With the study of a defect (r²SCAN+rVV10, against HSE06's band edges, with one trapped carrier's self-interaction removed), we obtain for a substitutional Se impurity at the Br site (SeBr) in Rb3As2Br9 [P-3m1, #164] a defect's formation energy in mid-gap, under the growth that favours it of 0.52 eV, a peak energy of the acceptor's emission of 0.63 eV and a defect's classical barrier to capture of 0.12 eV. With r²SCAN, we obtain for SrYSc2GaSiS2 [Pmmn, #59] a volume of 21.5 Å³/atom. Calculations on PtRhO4 [P2/m] with r²SCAN yield a shear modulus of 97 GPa and a Young's modulus of 256 GPa. Calculations on Ni2GeO4 [Fd-3m, #227] (start: r²SCAN) with spin-polarised G₀W₀@r²SCAN yield a margin from the conduction edge up to the lowest empty d level by G0W0 from r2SCAN of 0.87 eV. With r²SCAN, we obtain for a neutral Ga vacancy defect (VGa) in HfAuGa [P63mc, #186] (in the gallium-rich limit) a formation energy of 2.43 eV. Calculations on Ag2Hg2SiSe2S3 [C2, #5] with r²SCAN yield a net magnetic moment of 0.00 μB/atom. With r²SCAN, we obtain for a neutral C vacancy defect (Va_{C}) in TaV2C2 [R-3m, #166] (in the carbon-rich limit) a formation energy of 1.47 eV. Calculations on InGa7O11F2 [C2/m] with r²SCAN+rVV10 yield a volume of 10.9 Å³/atom. Calculations on Cs2Ga2O(BO3)2 [P21/c] with HSE06 yield a theoretical least direct gap of 5.74 eV. Calculations on LiIn2S3Cl [P4332, #212] with HSE06 yield a theoretical least direct gap of 3.25 eV and a theoretical band gap with spin-orbit coupling of 3.15 eV. Calculations on the (310) surface of Fe2Pd7 [C2/m] with r²SCAN yield a work function of 4.88 eV. With r²SCAN, we obtain for the (001) surface plane of YAu3 [Cmcm, #63] a surface energy of 1.11 J/m2. Calculations on the (0001) surface of Tl2Sc6Sb3Te6 [R-3] with r²SCAN yield a surface energy of 0.14 J/m2. Calculations on TlGa2(BO3)3 [C2/c] with DD-r²SCANH with spin-orbit coupling yield a theoretical band gap of 5.56 eV. Calculations on KNaBaO2 [P-3m1, #164] with r²SCAN+rVV10 yield a density of 4.09 g/cm³ and a cohesive energy of 3.88 eV/atom. With r²SCAN, we obtain for NaPd6Ag [P63/mmc, #194] a shear modulus of 42 GPa and a Young's modulus of 115 GPa. Calculations on ZnNb4S8 [P63/mmc, #194] with r²SCAN yield a formation energy of -1.23 eV/atom. Calculations on CoSi2O6 [C2, #5] with r²SCAN+U yield a net magnetic moment of 0.00 μB/atom. Calculations on MgBeAl2Si2N6 [Pc, #7] with r²SCAN yield a net magnetic moment of 0.00 μB/atom. Calculations on Sc2CrZr3N6 [P2/m, #10] with r²SCAN yield a volume of 11.3 Å³/atom. Calculations on KIr4GaAl2Ge [P4/nmm, #129] with r²SCAN+rVV10 yield a density of 11.04 g/cm³, a cohesive energy of 5.73 eV/atom and a states at Fermi level of 0.238 per eV per atom. Calculations on Cs2SiP2 [Ibam, #72] with r²SCAN+rVV10 yield a formation energy of -0.64 eV/atom. Calculations on interstitial Ag (Ag_{i}) in ordered Hg0.5Cd0.5Se0.5S0.5 [R3m, #160] with r²SCAN+rVV10 (remark: may include the filling of a band) yield a binding energy of one added Ag atom of -1.26 eV. Calculations on PdGaF7 [P21/c, #14] with r²SCAN+rVV10 yield a shear modulus of 29 GPa and a Young's modulus of 69 GPa. With r²SCAN, we obtain for TiTa3Si2 [Cmmm, #65] a formation energy of -0.66 eV/atom. Calculations on β-ZrSi [Cmcm] with r²SCAN yield a mean energy of a set of vacancies of 2.39 eV. Calculations on TeS2 [P-3m1, #164] with rev-vdW-DF2 yield a theoretical band gap of 0.16 eV. Calculations on the (031) surface plane of MoNiPd [Pmmn, #59] (nonmagnetic calculation) with r²SCAN yield a surface energy of 2.42 J/m2. Calculations on Ta5Se11 [Cmcm] with r²SCAN+rVV10 yield a mean surface energy of the equilibrium shape of 0.45 J/m², a share of the equilibrium shape on its main form of face of 36 %, a flatness of the equilibrium shape of 1.01, an elongation of the equilibrium shape of 1.6, a sphericity of the equilibrium shape of 0.86 and a formation energy of a 5 nm particle of -0.766 eV per atom. Calculations on SrMgSbCl [P63mc, #186] with HSE06 with spin-orbit coupling where it matters, averaged at 300 K, over all directions yield a mean hole mass in HSE06 of 0.42 mₑ. In experiments on NiSn (P63/mmc), the volume is 18.18 Å³/atom (diffraction). With r²SCAN, we obtain for NiSn [P6/mmm, #191] a volume of 17.0 Å³/atom. Calculations on the (001) surface plane of ordered Mg0.75Zn1.25PtO4 [Cm, #8] with r²SCAN (remark: may be polar) yield a surface energy of 1.48 J/m2.